Calculated properties

MnBr2 (manganous bromide) (C2/m, monoclinic); PBE0-1/3; net magnetization: 0.00 μB/atom
Ge2BiSc3Te8 (Pm); rev-vdW-DF2; mean atomic volume: 30.0 Å³ per atom
HgGa2S2Se2 (P1, triclinic); GGA-PBEsol; shear sound speed (polycrystalline): 1.956 km/s; Debye temperature Θ_D from the average sound velocity: 225.1 K
Ge2SiN4 (I-42d), +1% uniaxial strain along [001]; GW (G0W0 from r2SCAN); computed E_g (direct): 4.678 eV; median photon energy of the optical transitions: 10.95 eV
Mn2SeTe (Cm, monoclinic); HSE; net magnetization: 0.00 μB/atom
V-Co compound V3Co (Pm-3n, cubic), -3% axial strain along [001] at fixed cross-section; r²SCAN; ⟨d_NN⟩: 2.341 angstrom; minimum first-shell distance around V: 2.238 angstrom; largest V–ligand distance in the first coordination shell: 2.813 angstrom
beta-MoNi4; r2SCAN+rVV10; mean atomic volume: 11.2 Å³ per atom [measured: volume 11.66 Å³/atom (diffraction)]
LaAlP2O6 (R-3m, rhombohedral), at 10 GPa; HSE; lattice parameter a: 4.986 angstrom; cell parameter along the c axis: 15.01 angstrom; mass per unit volume: 4.993 g/cc; ⟨d_NN⟩: 1.727 angstrom; minimum first-shell distance around Al: 1.875 angstrom; largest Al–ligand distance in the first coordination shell: 1.875 angstrom